{"formula": "tetragonal LaAlGe (lanthanum aluminum germanide)", "sg": "I41md, no. 109", "xc": "HSE12s", "average volume per atom [Å3/atom]": 23.4, "experiment": "volume = 23.23 Å³/atom (diffraction)"}
{"formula": "zinc-blende InSb", "sg": "F-43m", "case": "-2% uniaxial strain along [110]", "xc": "LAK", "average volume per atom [Å3/atom]": 37.2, "experiment": "unstrained InSb (F-43m): volume = 33.85 Å³/atom (diffraction)"}
{"formula": "Cr6O", "sg": "P-31m", "xc": "BLYP", "average volume per atom [Å3/atom]": 11.4}
{"formula": "tetragonal AgCaSiGe2", "sg": "I4mm, no. 107", "xc": "PET-OMat-S (machine-learned potential)", "average volume per atom [Å3/atom]": 20.8}
{"formula": "trigonal PbRu2O6 (lead ruthenium oxide)", "sg": "P-31m, no. 162", "xc": "HSEsol", "average volume per atom [Å3/atom]": 12.9}
{"formula": "GaAl3BP5", "sg": "R3m", "xc": "GFN1-xTB (tight binding)", "average volume per atom [Å3/atom]": 19.8}
{"formula": "Cd2STe", "sg": "R-3m", "case": "at 2 GPa", "xc": "rVV10", "average volume per atom [Å3/atom]": 24.3}
{"formula": "AuIn3As2Te2", "sg": "P-4m2", "case": "at 6 GPa", "xc": "OFR2", "average volume per atom [Å3/atom]": 27.7}